| Crystal | Space group | System | Functional | Remark | Result | experiment |
|---|---|---|---|---|---|---|
| rhombohedral Mo2Ti3 | R-3m | - | DFT (PBEsol) | - | B0 164 GPa | - |
| SrYScTe4 | P2/m | +2.4% biaxial strain in the (001) plane | DD-RSH-CAM | - | calculated bandgap 1.7 eV | - |
| orthorhombic ordered AlP0.75Sb0.25 | Amm2 | under uniaxial strain of +2% in the [100] direction, other dimensions fixed | HSE06 hybrid DFT | - | calculated minimum direct band gap 1.285 eV | - |
| hexagonal AcRbSe2 | P6_3/mmc | - | HSE06 hybrid DFT | - | cell volume per atom 37 Å^3/atom | - |
| MgAg2Cu | I4/mmm | +2.4% biaxial strain in the (110) plane | EAM (force field) | without LO-TO splitting | highest optical phonon frequency at Γ 296 1/cm | - |
| SrCaAg2Zn2Si4 | C222 | - | MACE-MPA-0 (machine-learned potential) | - | cell volume per atom 19 Å^3/atom | - |
| tetragonal TaSrNO2 | P4mm | - | r2SCAN meta-GGA | - | electron effective mass m* 0.51 m_e | - |
| monoclinic N4S5 | P2_1 | - | rVV10 | - | cell volume per atom 19 Å^3/atom | - |
| Rb2Pt | Fm-3m | - | WC | doubtful | direction-averaged hole mass mh (harmonic mean) 6.612 m_e | - |
| CdPbGeO4 | Pmc21 | +1.6% biaxial strain in the (100) plane | r2SCAN meta-GGA | - | cell volume per atom 14 Å^3/atom | - |
| cubic MoSi | P2_13 | - | r2SCAN meta-GGA | - | N(E) within ~0.2 eV of EF 0.627 states/eV per atom | - |
| monoclinic Ge5Pb3C6 | Cm | - | PET-MAD-S 1.6 (machine-learned potential) | - | lowest Γ-point phonon frequency excluding acoustic modes (imaginary reported as negative) 22.47 1/cm | - |
| cubic LuH2 | - | - | optB88-vdW | - | calculated bandgap 0.0 eV | band gap = 0 eV (a metal, no gap) |
| monoclinic Pd5Ge | C2/m | - | AM05 | - | N(E) within ~0.2 eV of EF 0.645 states/eV per atom | - |
| tetragonal ordered Mg0.5Zn0.5O | P4/mmm | - | r2SCAN meta-GGA | - | average κL at 300 K 20.53 W/m-K; basal-plane (⊥ c) lattice thermal conductivity at T = 300 K 20.71 W/m-K; κph ∥ c at 300 K 20.16 W/m-K; mean κ_lat of the monoisotopic crystal at T = 300 K 21.08 W/m-K | - |
| tetragonal MoK2F5 | P4/mmm | - | TPSS | not the ground state; doubtful | electron effective mass m* 3.05 m_e | - |